First-principles data

DFT (r2SCAN) gives a (010)-oriented surface of Y₂CdPb₃ (space group #65) a surface energy σ of 0.63 J/m².
DFT (r2SCAN) predicts that Ac₃PbC (space group #221) has a net spin moment of 0.00 μ_B/atom.
DFT (r2SCAN) predicts that Y₂Cu₂Sn (space group #127) has an rms Fermi velocity of 4.84 10⁵ m/s, a plasma energy along the a direction of 2.80 eV, an ω_p (E ∥ b) of 2.80 eV and a plasma frequency along the c axis of 5.53 eV.
DFT (r2SCAN) predicts that Mg₂GeSiP₄ (space group #82) has a r2SCAN-calculated ε_inf of 8.08.
hybrid DFT (HSE06) predicts that HfV₂O₆ (space group #12) (remark: the magnetic order is undecided) has a net spin moment of 0.00 μ_B/atom.
DFT (r2SCAN) gives TbPd₂Si₂ (space group #139) a formation energy of -0.99 eV per atom.
Boltzmann equation in r2SCAN+U predicts that Fe(SO4)F (space group C2/c) has an off-diagonal share of the phonon thermal conductivity at 300 K in an r2SCAN+U BTE calculation of 9.99 % and a mean relative phonon linewidth at 300 K (r2SCAN+U) of 3.0 %.
DFT (r2SCAN) predicts that a (202̄1)-oriented surface of D024 TiPt₃ has a surface energy σ of 2.21 J/m².
r2SCAN+U gives ordered Sr₀.₂₅Ca₀.₇₅O (space group #12) a G-modulus of 74 GPa and a Young modulus of 180 GPa.
r2SCAN+rVV10 predicts that a (101̄4)-oriented surface of LiGe₃SbTe₅ (space group #160) (remark: may be polar) has a surface energy σ of 0.43 J/m².
DFT (r2SCAN) predicts that Er4GeTe3 (space group Cmmm) has a G-modulus of 41 GPa and a Young modulus of 102 GPa.
DFT (r2SCAN) predicts that Pd₅AuSn₃ (space group #193) has an incompressibility of 141 GPa.
hybrid DFT (HSE06) gives Cu₂BeGeSe₄ (space group #121) a calculated direct band gap of 0.88 eV, a calculated band gap in the presence of spin-orbit coupling of 0.75 eV, a calculated density of 5.33 g cm⁻³ and an E_compound − E_competing phases of 24 meV/atom.
Boltzmann equation in r2SCAN+rVV10 predicts that stannite-type Cu₂CdSnTe₄ has a fractional contribution of intermode tunnelling to κ_ph at T = 300 K from the phonon Boltzmann equation in r2SCAN of 1.70 %, a κ_L anisotropy (max/min) at 300 K from the r²SCAN phonon BTE of 1.31, a minimum over directions of the lattice thermal conductivity κ_l at 300 K from r2SCAN Boltzmann transport of 4.29 W m-1 K-1, a mean relative spectral width of the phonon modes at 300 K from Boltzmann transport theory at the r²SCAN level of 1.88 % and a r²SCAN+rVV10 κ_l,avg at T = 300 K of 5.19 W m-1 K-1.
phonons alone in r2SCAN, at 300 K gives RbZnSn₃ (space group #63) a r2SCAN electron mean free path at 300 K of 9.7 nm.
DFT (r2SCAN) predicts that EuRu2As2 (space group I4/mmm) has a volume per atom of 18.8 Å³/atom.
DFT (r2SCAN) gives the (100) surface of Fe5Si2B (space group I4/mcm) a work function of 4.64 eV.
DFT (r2SCAN) gives RuO₂ (space group #141) a G-modulus of 66 GPa and a Young modulus of 178 GPa.
DFT (r2SCAN) predicts that a (100)-oriented surface of CdVO₃Cl (space group #62) has an ionisation energy of 8.21 eV.
perturbation theory (r2SCAN) predicts that CaPb₂O₃ (space group #62) has a high-frequency dielectric constant used as input to AMSET of 5.1.
hybrid DFT (HSE06) gives AgS₂ (space group #205) a volume per atom of 20.0 Å³/atom.
DFT (r2SCAN) gives ThRhC₂ (space group #38) a calculated electronic band gap of 0.00 eV.
RPBE against the same mixture relaxed again predicts that Y₃Se₃S (space group #214) (compare: mixture) has an energy above the competing-phase mixture (RPBE) of 32 meV/atom.
DFT (r2SCAN) predicts that NbWB (space group Cmcm) has a formation energy of -0.56 eV per atom.
DFT (r2SCAN) gives ordered Zr₀.₅Ti₀.₅Zn (space group #225) an incompressibility of 112 GPa.
DFT (r2SCAN) gives CrSbO₄ (space group #109) a highest magnetic moment on any atom of 2.38 μ_B, a magnetization of 0.00 T and a magnetic energy difference ΔE = E_other − E_FM (lowest-energy other order) of -14 meV per magnetic atom.
DFT (r2SCAN) predicts that a (111)-oriented surface of CsCl-type PdIn has a work function of 4.43 eV.
DFT (r2SCAN) predicts that Ni5Zn2Ge (space group I4/mmm) has a net spin moment of 0.00 μ_B/atom.
r2SCAN with the gap of HSE06, with independent particles gives cubic BAs a largest principal refractive index at 1310 nm of 2.94.
r2SCAN+rVV10 predicts that a (101̄1)-oriented surface of Pb₂GeTeSe₂ (space group #156) has a surface energy σ of 0.40 J/m².
DFT (r2SCAN) gives Ti6Sn2O (space group I4/mmm) a volume per atom of 16.0 Å³/atom.
In the lab, Ga1.5Al0.5O3 (alloy, monoclinic beta, C2/m) shows a band gap of 5.15 eV (film, XPS energy loss onset). hybrid DFT (HSE06) predicts that ordered Ga₁.₅Al₀.₅O₃ (space group #148) has a calculated electronic band gap of 5.28 eV.